Calculated properties

1. tetragonal NiTaO<sub>4</sub> (space group I-4m2): HSE06 hybrid DFT (remark: doubtful: a missing or small moment may come from starting with too little spin, or none) average volume per atom 11 Å^3/atom
2. rhombohedral Sn<sub>6</sub>GeSi<sub>3</sub> (space group R3m): DFT-LDA average volume per atom 28 Å^3/atom
3. monoclinic TlSbF<sub>4</sub> (space group C2): WC average volume per atom 19 Å^3/atom [experiment: TlSbF4 (P21/c): volume 18.04 Å³/atom (diffraction)]
4. cubic RbCsO (space group F-43m): HSE06 hybrid DFT formation energy per atom -0.9 eV/atom
5. Al3As2P (space group P3m1): r²SCAN0 theoretical E<sub>gap</sub> 3.0 eV
6. orthorhombic TaW<sub>2</sub>MoP<sub>4</sub> (space group Amm2): GGA-PBEsol (remark: without LO-TO splitting) highest optical phonon frequency at Γ 447 cm-1
7. stannite copper zinc germanium sulfide (space group I-42m): r²SCAN+SOC average volume per atom 19 Å^3/atom
8. cubic Ba<sub>2</sub>AlVO<sub>6</sub> (space group Fm-3m): PET-MAD-S 1.6 (machine-learned potential) minimum optical phonon frequency ω<sub>min</sub> at the Γ point (imaginary modes negative) 147.9 cm-1
9. tetragonal Hf<sub>2</sub>GaSb<sub>3</sub> (space group P-4m2): HSE06 hybrid DFT (remark: without LO-TO splitting) highest optical phonon frequency at Γ 200 cm-1
10. monoclinic Mg<sub>3</sub>Ge<sub>2</sub>CN<sub>6</sub> (space group C2/m): TASK theoretical E<sub>gap</sub> 2.6 eV
11. tetragonal Rb<sub>5</sub>KO<sub>2</sub>Te (space group P4/mmm): GGA-PBEsol average volume per atom 37 Å^3/atom
12. tetragonal BaSr<sub>2</sub>Zr<sub>3</sub>O<sub>9</sub> (space group P4/mmm): HSE06 hybrid DFT theoretical direct band gap 5.175 eV
13. orthorhombic Hf<sub>2</sub>VCN<sub>2</sub> (space group Imm2), on the lattice of Hf2TiCN2: GGA-PBEsol density of states N(E) averaged over approximately E<sub>F</sub> ± 0.2 eV 0.489 states/eV per atom, Drude ħω_p (rms average over x, y and z) 4.615 eV, direction-averaged ρλ 10.46 10⁻¹⁶ Ω m²
14. tetragonal AgInSnTe<sub>4</sub> (space group I-4): PBEsol+D3(BJ) conduction-band effective mass 0.08 m₀
15. NiAs-type magnesium oxide: DFT-LDA average volume per atom 9 Å^3/atom [experiment: MgO (Fm-3m): volume 9.35 Å³/atom (300 K, diffraction)]
16. CsSrH2F (space group P4/mmm), +3% biaxial strain in the (001) plane: GGA-PBEsol theoretical direct band gap 2.537 eV